With r2SCANh, we obtain for BaTa2O6 (space group #12) an optical permittivity ε_opt of 3.53, a wavenumber of the lowest optical phonon at the Γ point of 81 cm-1 and a wavenumber of the highest vibrational mode at the Brillouin zone center with TO–LO splitting of 893 cm-1.
Calculations on SiC (space group P6cc) with r2SCAN yield an optical permittivity ε_opt of 5.74, a wavenumber of the lowest optical phonon at the Γ point of 223 cm-1, a wavenumber of the highest vibrational mode at the Brillouin zone center with TO–LO splitting of 1025 cm-1 and a mean infrared-active phonon frequency of 765 cm-1. In experiments on SiC (zincblende, F-43m), the electronic permittivity is 6.48.
Calculations on alpha-BiB3O6 with r2SCANh yield an optical permittivity ε_opt of 3.21, a wavenumber of the lowest optical phonon at the Γ point of 136 cm-1 and a wavenumber of the highest vibrational mode at the Brillouin zone center with TO–LO splitting of 1546 cm-1. Experimentally, it has an electronic permittivity of 2.9 (monoclinic, single crystal, along b, 300 K, polarized IR reflectivity).
Calculations on MgBeSiO4 (space group Cmcm) with r2SCAN yield an optical permittivity ε_opt of 2.86, a wavenumber of the lowest optical phonon at the Γ point of 191 cm-1 and a wavenumber of the highest vibrational mode at the Brillouin zone center with TO–LO splitting of 1105 cm-1.